Computed values

| crystal | symmetry | system | method | remark | result | lab value |
|---|---|---|---|---|---|---|
| CrWV3 (110) surface | C2/m, #12 | 8.7 Å film | SG4 | doubtful: it includes the strain energy of another functional's geometry | surface energy σ 3.4 J/m2 | - |
| HgMnF6 | R-3 | neutral Mn vacancy, 32-atom cell, from the pure elements | DFT-r2SCAN | doubtful | E_f 15.2 eV | - |
| AgNiMg2 | Fm-3m, #225 | Au-on-Ag substitution (Au_Ag), 1 in 8 | DFT (LDA) | - | density of electronic states g(E) within roughly 0.4 eV on either side of the Fermi level 0.400 states/eV per atom | - |
| SnRuLi2O6 (100) surface | Pnn2, #34 | 9.8 Å film | vdW-DF | doubtful: it includes the strain energy of another functional's geometry | surface energy σ 0.8 J/m2 | - |
| InNaSi2O6 | C2/c, #15 | B-on-Si substitution (B_Si), 1 in 8 | DFT-PBEsol | doubtful: two programs disagree under PBEsol | substitutional energy 4.0 eV | - |
| MnNaK2Cl6 | I4/m, #87 | - | r2SCAN+rVV10 | - | largest local spin magnetic moment μ_spin 3.745 μB | - |
| ordered MoS1.5Te0.5 | Cm, #8 | - | PET-OMat-S+D3(BJ) (machine-learned potential) | - | average volume per atom 19 Å3/atom | - |
| AlHfNbO6 | P42nm | (100) surface, 7.0 Å film | DFT-r2SCAN | - | ionization potential 7.7 eV | - |
| Mn3WO6 | R-3 | - | DFT-PBEsol | not the ground state; doubtful: two programs disagree under PBEsol | reflectance at 589 nm 17.26 %; optical constant k at λ = 589 nm 0.890; optical constant k at λ = 193 nm 1.345 | - |
| In2Ge2O7 | Fd-3m, #227 | Mn-on-Ge substitution (Mn_Ge), 1 in 8 | BEEF-vdW | - | total magnetization of the cell 3 μB; largest local spin magnetic moment μ_spin 2.762 μB | - |
| stishovite (SiO2) | - | Se-on-Si substitution (Se_Si), 12.5% Se | HISS | - | calculated largest spacing between adjacent energy levels near the Fermi level 4.840 eV; calculated electronic gap between occupied and empty levels 4.840 eV | undoped SiO2 (P42/mnm): optical gap 8.75 eV (single crystal, 290 K, optical absorption threshold) |
| In6Co4Ca (001) surface | I-42m, #121 | 9.5 Å film | PBEsol+DMFT | - | largest persistent d-electron local moment in the paramagnet 0.779 μB; largest instantaneous d-electron local moment 1.549 μB; quasiparticle mass enhancement 2.045 | - |